monoclinic TaNb3C2N2 [C2/m, No. 12] was studied in PBE, where its E_form equals -0.85 eV/atom.
Within PBEsol, Ta2N [P-31m] is found to have an E_form of -1.07 eV/atom. Experimentally, it has a formation enthalpy of -270.7 kJ/mol (298.15 K, combustion bomb calorimetry).
Ge3Sb4 [I-43d] was studied in PBE+D2 (remark: doubtful: it includes the strain energy of another functional's geometry), where its E_form equals 0.23 eV/atom.
Within r²SCAN, orthorhombic ScPb2BiO6 [Amm2, No. 38] is found to have an E_form of -1.78 eV/atom.
Within PET-OMat-S (machine-learned potential), CoNi6Al [P4/mmm] is found to have an E_form of -0.20 eV/atom.
Within r²SCAN, orthorhombic In2Ga3AlSb6 [Pmm2, No. 25] (remark: doubtful: it includes the strain energy of another functional's geometry) is found to have an E_form of -0.22 eV/atom.
tetragonal GdPt2P2 [P4/nmm, No. 129] was studied in PBE+U, where its E_form equals -0.94 eV/atom.
Al3B5N8 [Pmm2] was studied in LDA (remark: doubtful: it includes the strain energy of another functional's geometry), where its E_form equals -1.07 eV/atom.
FeCoPt3Ni3 [Pmm2] was studied in PBE, where its E_form equals -0.12 eV/atom.
rhombohedral Ag5NI2 [R-3m, No. 166] was studied in PBEsol, where its E_form equals 0.34 eV/atom.
Within SevenNet-0 (machine-learned potential), trigonal Pb2ZnTe3 [P-3m1, No. 164] is found to have an E_form of -0.35 eV/atom.
hexagonal NbSSe [P6_3mc, No. 186] was studied in PBE+D3(BJ), where its E_form equals -1.01 eV/atom.
Within PBEsol, orthorhombic BaSrMgO3 [Imm2, No. 44] is found to have an E_form of -2.53 eV/atom.
trigonal InGaN2 [P3m1, No. 156] (ordering with P3m1 symmetry, 12% of pairs unlike) was studied in PBEsol+D3(BJ) (remark: doubtful: it includes the strain energy of another functional's geometry), where its E_form equals -0.45 eV/atom.
hexagonal PbHgSe2 [P-6m2, No. 187] was studied in r²SCAN+rVV10 (remark: doubtful: it includes the strain energy of another functional's geometry), where its E_form equals -0.19 eV/atom.
Within r²SCAN, rhombohedral YScO3 [R-3c, No. 167] is found to have an E_form of -3.80 eV/atom.
Within r²SCAN, tetragonal Pt3Fe3Co2 [P-4m2, No. 115] (remark: doubtful: it includes the strain energy of another functional's geometry) is found to have an E_form of -0.17 eV/atom.
Within r²SCAN, trigonal Sc2AlN3 [P-3m1, No. 164] (ordering with P3m1 symmetry, 17% of pairs unlike) is found to have an E_form of -1.87 eV/atom.
Within LDA, tetragonal In2GaAlP4 [P-4m2, No. 115] is found to have an E_form of -0.35 eV/atom.
orthorhombic W2IrNi [Pmmm, No. 47] was studied in PBEsol, where its E_form equals -0.12 eV/atom.
Within MACE-MPA-0 (machine-learned potential), rhombohedral K4AlTaCl12 [R-3m, No. 166] (remark: doubtful: it relaxed to a cell whose proportions differ from the given one's by over 8%) is found to have an E_form of -1.81 eV/atom.
Within LDA, rhombohedral In5P3As2 [R3m, No. 160] (remark: doubtful: it includes the strain energy of another functional's geometry) is found to have an E_form of -0.18 eV/atom.
Within PBE, InGaSbAs [R3m] is found to have an E_form of -0.13 eV/atom.
MgCd5S3Se3 [Pm] was studied in PBEsol, where its E_form equals -0.70 eV/atom.
orthorhombic Li3PSeS3 [Ama2, No. 40] was studied in RPBE (remark: doubtful: it includes the strain energy of another functional's geometry), where its E_form equals -0.84 eV/atom.
Within r²SCAN, hexagonal CdIn2HfO6 [P-6m2, No. 187] is found to have an E_form of -2.05 eV/atom.
hexagonal BaPbP [P-6m2, No. 187] was studied in AM05, where its E_form equals -0.51 eV/atom.
Co2FeAl [Cmcm] was studied in PBEsol, where its E_form equals -0.31 eV/atom. Experimentally, Co2FeAl (alloy, Pm-3m) has a formation enthalpy of -90 kJ/mol (298 K, high-temperature direct synthesis calorimetry).
orthorhombic HfTi2NbSi8 [Amm2, No. 38] was studied in LDA (remark: doubtful: it includes the strain energy of another functional's geometry), where its E_form equals -0.62 eV/atom.
Within PBEsol, orthorhombic Co2Si [Pnma, No. 62] (spin-polarized, FM) (remark: doubtful: it includes the strain energy of another functional's geometry) is found to have an E_form of -0.52 eV/atom. Measurements on Co2Si (Pnma) find a formation enthalpy of -27.6 kcal/mol (298 K, listed as formation energy).
Within r²SCAN, hexagonal K3Bi [P6_3/mmc, No. 194] is found to have an E_form of -0.50 eV/atom. Measurements on it find a formation enthalpy of -54.1 kcal/mol (Na3Bi type, 298 K).
GeSc2S2Te2 [I-4m2] was studied in MACE-MPA-0 (machine-learned potential), where its E_form equals -0.94 eV/atom.